Simulation summary

1. Cu3TaTi4 in P4/mmm: DFT-LDA density of states within about 0.2 eV of the Fermi energy 1.262 states/eV per atom
2. Ir7Zn in Fm-3m: GGA-PBEsol polycrystalline longitudinal sound velocity 5.305 km/s, speed of sound (shear waves, polycrystal) 2.943 km/s, θD^el 405.3 K
3. ordered Ba0.5Sr2.5NiO4 in C2: HSE ΔEf -2.3 eV/atom
4. CoNiO2 in R-3m, +3.6% biaxial strain in the (0001) plane: r²SCAN length of lattice vector a 2.891 Å, c lattice constant 16.47 Å, crystal density 6.254 g/cm3, average nearest-neighbor distance 1.831 Å, d_min(O–first shell) 1.803 Å, largest O–ligand distance in the first coordination shell 1.917 Å
5. Na3Sr3AsSb2 in P-62m: GGA-PBEsol electron effective mass m* 0.12 m0
6. ZnMoO4 in P2/c, -1.5% uniaxial strain along [001]: HSE lowest Γ-point phonon frequency excluding acoustic modes (imaginary reported as negative) 80.66 1/cm
7. Al3AsPSb in P3m1: HISS calculated Eg (direct) 1.608 eV, mh* (harmonic average over directions) 0.305 m0
8. ceria (CeO2) in Fm-3m, +0.8% uniaxial strain along [110]: PET-OMat-S (machine-learned potential) mean κ_lat (T = 300 K) 11.13 W/(m K), direction-averaged lattice contribution to the thermal conductivity at 300 K with every element isotopically pure 11.14 W/(m K); vs experimental value: unstrained CeO2 (Fm-3m): thermal conductivity = 11.5 W/(m K) (ceramic, 310.9 K, bulk density 6.20 g/cm3)
9. CuInPtSc in F-43m: WC density of states within about 0.2 eV of the Fermi energy 0.520 states/eV per atom, average Fermi velocity 5.639 10⁵ m/s
10. ordered Hg0.6Zn0.4Te in R3m: DFT-LDA cell volume per atom 31 A^3/atom
11. CMo in Cmcm: DFT-LDA density of states within about 0.2 eV of the Fermi energy 0.508 states/eV per atom, average Fermi velocity 5.788 10⁵ m/s
12. CuSnTe2 in R-3m: MACE-MPA-0 (machine-learned potential) (remark: without LO-TO splitting) highest Γ-point phonon frequency 121 1/cm
13. ordered In0.6Al0.4Sb0.2As0.8 in R3m: PET-MAD-S 1.6 (machine-learned potential) elastic constant C44 25.57 GPa, Poisson's ratio (Hill) 0.289, calculated Vickers hardness (empirical relation) 4.300 GPa, polycrystalline longitudinal sound velocity 4.390 km/s, speed of sound (shear waves, polycrystal) 2.389 km/s, θD^el 263.5 K
14. RuTeZr in F-43m: HSE Poisson's ratio (Hill) 0.302, polycrystalline longitudinal sound velocity 5.438 km/s, speed of sound (shear waves, polycrystal) 2.898 km/s, θD^el 353.0 K
15. Fe3Ni in Pmmm: GGA-PBEsol (remark: doubtful; without LO-TO splitting) highest Γ-point phonon frequency 289 1/cm
16. tetragonal CsO2: HSE density of states within about 0.2 eV of the Fermi energy 1.946 states/eV per atom, average Fermi velocity 1.230 10⁵ m/s
17. Hg2PI2 in P-1: PET-OMat-S+D3(BJ) (machine-learned potential) bulk modulus B 16 GPa
18. Pd2Zr in Fmmm: HISS density of states within about 0.4 eV of the Fermi energy 0.399 states/eV per atom
19. ordered Mg0.5Hg0.5F2 in P4/mmm: HSE12s calculated energy band gap 4.6 eV
20. Ag4InSr in F-43m, on the lattice of SrPt4In: r²SCAN average nearest-neighbor distance 2.866 Å, ⟨d⟩ from the Ag site to its 6 NNs 2.717 Å
21. AlBaMgSn2 in I-4m2, +1.5% shear strain between [001] and [100]: HSE calculated energy band gap 0.0 eV
22. NaLuPoTe in R3m, 1 + 1 superlattice: r²SCAN average electronic part of the relative permittivity 7.140, direction-averaged n(0) 2.672
23. CoMo in Pm-3m: HSE (remark: not the ground state) net magnetization 1.2 μB per atom
24. CaO6WZn2 in R3: HSE cell volume per atom 12 A^3/atom
25. Y2HfN3 in P-3m1: r2SCAN+SOC density of states within about 0.2 eV of the Fermi energy 0.177 states/eV per atom
26. Mn2S4Sn in Cmmm, +2.25% shear strain between [010] and [100]: DFT-LDA density of states within about 0.2 eV of the Fermi energy 0.086 states/eV per atom, largest local magnetic moment (spin contribution) 4.177 μ_B, E_strained − E_unstrained 1.185 meV/atom, shear component of the stress tensor 0.940 GPa
27. CoZnZr in Cmcm, +0.8% uniaxial strain along [001]: HISS cell volume per atom 15 A^3/atom
28. Zn2SiO4 in I-42d, at 9 GPa: GGA-PBEsol cell volume per atom 11 A^3/atom; vs experimental value: Zn2SiO4 (R-3) at ambient pressure: volume = 12.42 Å³/atom (diffraction)
29. Zn5S4Te in P3m1: MACE-MPA-0 (machine-learned potential) elastic constant C44 21.43 GPa, Poisson's ratio (Hill) 0.313, polycrystalline longitudinal sound velocity 4.613 km/s, speed of sound (shear waves, polycrystal) 2.405 km/s, θD^el 286.3 K
30. ordered InP0.5As0.5 in R3m, +2% biaxial strain in the (0001) plane: r²SCAN cell volume per atom 28 A^3/atom
31. BaILuO6 in P312, +3% biaxial strain in the (0001) plane: HSE cell volume per atom 17 A^3/atom
32. CsGaF4 in P4/mmm: r2SCAN+D4 average electronic part of the relative permittivity 2.272, direction-averaged n(0) 1.507, birefringence (ne − no) -0.014